First-principles data

According to r2SCAN, Y$_{3}$MgPt$_{12}$ (space group P4/mmm) has an intensity reflection coefficient at 450 nm of 67 %, an intensity reflection coefficient at 550 nm of 58 %, an intensity reflection coefficient at 633 nm of 50 % and an intensity reflection coefficient at 650 nm of 49 %. According to r2SCAN+rVV10, Ho$_{2}$NBr$_{3}$ (space group C2/m) has a n(Ho 5d) per atom summed over filled states of 1.6, an occupied Ho 5d band center relative to the valence band maximum of -2.36 eV, a n(N 2p) per atom summed over filled states of 4.1, an occupied N 2p band center relative to the valence band maximum of -1.09 eV, a n(Br 4p) per atom summed over filled states of 5.3 and an occupied Br 4p band center relative to the valence band maximum of -2.65 eV. According to r2SCAN shifted to the HSE06 gap, AuIrS$_{2}$ (space group P6$_{3}$/mmc) has a long-wavelength index of refraction of 3.12, an ε$_{∞}$ of 9.75, a refractive index at 589 nm of 3.55, a birefringence Δn at long wavelengths of 0.157, a birefringence value (Δn) at λ = 589 nm of 0.442 and a direct-transition absorption onset at α = 1 × 10⁴ cm⁻¹ of 2.42 eV. At the r2SCAN+U level, CuSe$_{2}$O$_{5}$ (space group P2$_{1}$/c) shows a maximum sphere-projected spin moment of 0.73 μB and a min E(other magnetic orders) − min E(altermagnetic orders) of -1.0 meV per magnetic atom. In experiments on CuSe2O5 (C2/c), the ordered moment is 0.52 μB (for Cu, at 6 K, by neutron diffraction, on a single crystal). At the r2SCAN level, Ba2Ag7In (space group P-4m2) shows a n(Ba 5p) per atom summed over filled states of 6.0, a centre of gravity of the occupied Ba 5p states with respect to the Fermi energy of -13.99 eV, a n(Ag 4d) per atom summed over filled states of 9.9, a centre of gravity of the occupied Ag 4d states with respect to the Fermi energy of -4.82 eV, a n(In 5s) per atom summed over filled states of 1.6 and a centre of gravity of the occupied In 5s states with respect to the Fermi energy of -5.29 eV. According to r2SCAN, Ag2Au2Ge (space group C2/m) has a bare plasma frequency ω$_{pl}$ of 5.08 eV, a Fermi-surface rms average of v$_{F}$ of 8.28 ×10⁵ m/s, a ρ·λ of 16.6 ×10⁻¹⁶ Ω m², a lowest plasma frequency ω$_{p}$ of 4.91 eV, a maximum Drude plasma frequency of 5.19 eV and a resistivity–mean free path product along the best axis of 16.1 ×10⁻¹⁶ Ω m². At the r2SCAN level, Ta$_{2}$CrPt$_{9}$ (space group P4/mmm) shows a net magnetic moment μ of 0.35 μB/atom. According to r2SCAN, Mg$_{3}$ZrRh$_{3}$ (space group Cmmm) has a bare Drude plasma energy of 3.75 eV, a lowest principal unscreened plasma frequency of 3.43 eV, a lowest-energy plasmon of 12.71 eV, a quasi-static Q$_{LSPR}$ (−ε$_{1}$/ε$_{2}$) at 633 nm of 0.08, a percentage of solar radiation absorbed by an opaque slab of 43 % and a fraction of daylight transmitted by a 10-nm-thick film of 28 %. At the r2SCAN level, La2PdGa3 (space group Fmmm) shows a bulk modulus B of 70 GPa. At the r2SCAN+rVV10 level, Rb$_{3}$Ce$_{3}$TiS$_{8}$ (space group R$\bar{3}$m) shows a formation energy of -1.95 eV atom⁻¹. At the r2SCAN+rVV10 shifted to the HSE06 gap level, KLuS$_{2}$ (space group P6$_{3}$/mmc) shows a n$_{o}$(589 nm) of 2.30 and a RI at 589 nm (along c) of 2.19. According to r2SCAN, Pd2Ag6Au3 (space group P-1) has a calculated band gap with SOC of 0.00 eV. According to r2SCAN, Ta3SnB2 (space group P63/mmc) has a 5d-projected local density of states at the Fermi level per eV per tantalum atom of 0.46, a 5s-projected local density of states at the Fermi level per eV per tin atom of 0.009, a 5p-projected local density of states at the Fermi level per eV per tin atom of 0.15 and a 2p-projected local density of states at the Fermi level per eV per boron atom of 0.056. According to r2SCAN, Sc$_{4}$NiPd (space group F$\bar{4}$3m) has a formation energy of -0.50 eV atom⁻¹. According to r2SCAN+U, RbPu$_{2}$Br$_{6}$ (space group P$\bar{3}$1m) has an abs(m$_{spin}$) on Pu (SOC) of 5.05 μB and a net spin moment with SOC of 10.72 μB per formula unit. At the r2SCAN level, Sc2TiRu2 (space group Cmmm) shows an imaginary dielectric function ε$_{2}$ (interband only) at 3 eV of 21 and an imaginary dielectric function ε$_{2}$ (interband only) at 5 eV of 11. At the r2SCAN+rVV10 shifted to the HSE06 gap level, Cs3K2AuAs2 (space group R-3m) shows a long-wavelength index of refraction of 2.53, an ε$_{∞}$ of 6.42, a refractive index at 589 nm of 3.15, a birefringence Δn at long wavelengths of 0.387, a birefringence value (Δn) at λ = 589 nm of 0.748 and a direct-transition absorption onset at α = 1 × 10⁴ cm⁻¹ of 1.99 eV. At the r2SCAN level, Sr$_{3}$Ca$_{2}$Al$_{5}$Sn (space group P$\bar{6}$m2) (remark: metallic, and in good metals electrons carry most of the heat) shows a Pugh's ductility index (B/G) of 1.74, a longitudinal elastic wave velocity (v$_{l}$) of 4.69 km s⁻¹, a transverse acoustic velocity of 2.68 km s⁻¹, an average sound velocity of 2.97 km s⁻¹, a Debye temperature of 293 K and a minimum lattice thermal conductivity κ$_{min}$ of 0.61 W/m-K. At the r2SCAN level, Ti$_{6}$GaSn (space group Pm$\bar{3}$) shows a minimum Ti–Ti interatomic distance of 2.53 Å, a minimum Ti–Ga interatomic distance of 2.89 Å and a minimum Ti–Sn interatomic distance of 2.92 Å. According to r2SCAN, Ag3Au2Zn (space group Cmmm) has a bare Drude plasma energy of 8.36 eV, a lowest principal unscreened plasma frequency of 8.20 eV, a quasi-static Q$_{LSPR}$ (−ε$_{1}$/ε$_{2}$) at 633 nm of 3.6, a percentage of solar radiation absorbed by an opaque slab of 15 %, a fraction of daylight transmitted by a 10-nm-thick film of 47 % and an energy width ΔE of the hyperbolic window of 0.00 eV. According to r2SCAN+rVV10, Tl$_{3}$AcSc$_{2}$Te$_{6}$ (space group C2/m) has a mean atoms-in-molecules (AIM) charge on Tl of 0.48 e, a mean atoms-in-molecules (AIM) charge on Sc of 1.70 e, a mean atoms-in-molecules (AIM) charge on Ac of 1.88 e and a mean atoms-in-molecules (AIM) charge on Te of -1.12 e. According to r2SCAN shifted to the HSE06 gap, MgH$_{4}$C$_{4}$O$_{6}$ (space group I222) has a real part of the refractive index for E ∥ a at 589 nm of 1.60, a n$_{b}$(589 nm) of 1.71 and a RI at 589 nm (along c) of 1.57. At the r2SCAN level, Zr$_{4}$FeCo$_{3}$ (space group I4/mmm) shows an absorption cross section per unit volume of a small sphere in water from 400 to 700 nm of 11 μm²/μm³ and an absorption cross section per unit volume of a small sphere in water from 700 to 1350 nm of 6.9 μm²/μm³. At the r2SCAN level, Ca$_{2}$AgCuF$_{8}$ (space group P$\bar{1}$) shows a formation energy of -2.89 eV atom⁻¹. At the r2SCAN+rVV10 level, C$_{4}$H$_{8}$Cd$_{3}$N$_{6}$O$_{10}$S$_{2}$ (space group P2$_{1}$/c) shows a mean atoms-in-molecules (AIM) basin volume for Cd of 15.4 Å3, a mean atoms-in-molecules (AIM) basin volume for C of 8.8 Å3, a mean atoms-in-molecules (AIM) basin volume for O of 17.0 Å3, a mean atoms-in-molecules (AIM) basin volume for N of 13.2 Å3, a mean atoms-in-molecules (AIM) basin volume for H of 4.2 Å3 and a mean atoms-in-molecules (AIM) basin volume for S of 3.6 Å3. According to r2SCAN, La$_{2}$RuB$_{10}$ (space group Pbam) has a mean atoms-in-molecules (AIM) charge on La of 1.76 e, a mean atoms-in-molecules (AIM) charge on Ru of -0.18 e and a mean atoms-in-molecules (AIM) charge on B of -0.34 e. At the r2SCAN level, KSeO$_{3}$F (space group P$\bar{3}$m1) shows an energy offset between the first and second valence bands of 0.00 eV. At the r2SCAN level, Ba$_{8}$Pd$_{2}$Pt$_{3}$ (space group C2/m) shows a mean atomic volume of 40.6 Å³/atom. At the r2SCAN+rVV10 level, BaIn$_{2}$ThCl$_{8}$ (space group Pmmm) shows a n(Ba 5p) per atom summed over filled states of 6.0, an occupied Ba 5p band center relative to the valence band maximum of -12.08 eV, a n(In 5s) per atom summed over filled states of 1.9, an occupied In 5s band center relative to the valence band maximum of -1.94 eV, a n(In 5p) per atom summed over filled states of 0.7 and a n(Th 6d) per atom summed over filled states of 1.9. According to r2SCAN, RbGe (space group I41/acd) has a minimum Ge–Ge interatomic distance of 2.57 Å and a minimum Rb–Ge interatomic distance of 3.65 Å. At the r2SCAN+SOC level, C$_{9}$H$_{12}$Cl$_{2}$NO$_{4}$P (space group P$\bar{1}$) shows a valence-band spin splitting of 0.00 meV, a k-linear spin-splitting coefficient of the valence band of 0.00 eV Å, a spin splitting of the conduction band of 0.00 meV and a spin-splitting strength α in the conduction band of 0.00 eV Å. At the r2SCAN+rVV10 shifted to the HSE06 gap level, Tl$_{2}$HfSe$_{3}$ (space group P2$_{1}$/m) shows a calculated absorption edge offset above E$_{g}$ of 0.61 eV, a direct-transition absorption onset at α = 10 × 10⁴ cm⁻¹ of 2.27 eV, a direct-transition absorption coefficient α(589 nm) of 3.6 per μm and a theoretical maximum power conversion efficiency of a 0.5 μm thick solar cell from direct absorption of 18.4 %.